## hcp Pd in P6₃/mmc, hexagonal
PBEsol results
volume per atom: 15 A^3/atom
expt.: Pd (Fm-3m): volume = 14.71 Å³/atom (diffraction)

## rhombohedral ordered Sn₀.₅Si₀.₅C in R3m, rhombohedral
PBEsol results
volume per atom: 13 A^3/atom

## zinc-blende SiGe in F-43m
LDA results
volume per atom: 21 A^3/atom

## ilmenite NbLiO₃
PET-OMAD-S (machine-learned potential) results
volume per atom: 11 A^3/atom
expt.: volume = 11.26 Å³/atom (diffraction)

## trigonal InBN₂ in P3m1, trigonal
PW91 results
volume per atom: 11 A^3/atom

## sanmartinite (WZnO₄)
PET-MAD-S 1.6 (machine-learned potential) results
volume per atom: 11 A^3/atom
expt.: volume = 11.03 Å³/atom (diffraction)

## orthorhombic Zn₂SrBaO₂S₂ in Amm2, orthorhombic
PBEsol results
volume per atom: 18 A^3/atom

## monoclinic PdPt₃Si₄ in P2₁/m, monoclinic
SevenNet-0 (machine-learned potential) results
volume per atom: 15 A^3/atom